Simulation summary

HSE predicts that C3H6Cl4CuN2O (space group #14) has a calculated minimum direct energy gap of 3.12 eV. r2SCAN+rVV10 gives C8H3ClN4S4 (space group #14) a calculated minimum direct energy gap of 0.28 eV. GW (G0W0 from r2SCAN) gives TeO2 (space group #46) a calculated minimum direct energy gap of 4.59 eV, a VBM quasiparticle weight Z of 0.77, a Z(CBM) of 0.81, a calculated energy gap including spin-orbit interaction of 4.38 eV and a calculated E_g^dir (with SOC) of 4.48 eV. Measurements on TeO2 (alpha-TeO2 (paratellurite), P41212) find a smallest direct gap of 3.79 eV (powder, diffuse reflectance spectroscopy). Measurements on TeO2 (amorphous) find an optical gap of 3.79 eV (bulk glass). HSE gives C13H18O3 (space group #4) a calculated minimum direct energy gap of 5.51 eV and a calculated energy gap including spin-orbit interaction of 5.44 eV. HSE predicts that cubic Sr2NiWO6 (space group Fm-3m) has a calculated minimum direct energy gap of 4.51 eV and a calculated energy gap including spin-orbit interaction of 4.43 eV. In the lab, Sr2NiWO6 (I4/m) shows a band gap of 3.17 eV (powder, diffuse reflectance). HSE predicts that LiCuPuSe3 (space group #63) has a calculated minimum direct energy gap of 0.82 eV. HSE predicts that Sr2InTaO6 (space group #225) has a calculated minimum direct energy gap of 5.96 eV, a calculated energy gap including spin-orbit interaction of 5.89 eV and a calculated E_g^dir (with SOC) of 5.89 eV. Measurements on Sr2InTaO6 (P21/c) find a band gap of 3.84 eV (powder, diffuse reflectance). HSE gives HgCdTe2 (space group P3m1) a calculated minimum direct energy gap of 0.61 eV, a calculated energy gap including spin-orbit interaction of 0.32 eV and a calculated E_g^dir (with SOC) of 0.32 eV. HSE predicts that Li2HfI6 (space group #148) has a calculated minimum direct energy gap of 3.09 eV, a calculated energy gap including spin-orbit interaction of 2.60 eV and a calculated E_g^dir (with SOC) of 2.68 eV. HSE predicts that Er2Te5O13 (space group #2) (remark: 4f levels left out) has a calculated minimum direct energy gap of 4.28 eV, a calculated energy gap including spin-orbit interaction of 4.13 eV and a calculated E_g^dir (with SOC) of 4.24 eV. r²SCAN predicts that grandidierite (MgAl3SiO6(BO3)) has a calculated minimum direct energy gap of 5.58 eV. r2SCAN+rVV10 predicts that C29H32N4O4 (space group #82) has a calculated minimum direct energy gap of 3.35 eV. HSE gives MnFeO3 (space group #73) a calculated minimum direct energy gap of 2.61 eV. HSE predicts that Al2VO5 (space group Cmcm) has a calculated minimum direct energy gap of 2.26 eV. HSE gives Cs3KAu2Sb2 (space group #6) a calculated minimum direct energy gap of 1.54 eV, a calculated energy gap including spin-orbit interaction of 1.45 eV and a calculated E_g^dir (with SOC) of 1.49 eV. HSE gives C19H13BrOS (space group P-1) a calculated minimum direct energy gap of 3.25 eV and a calculated energy gap including spin-orbit interaction of 3.18 eV.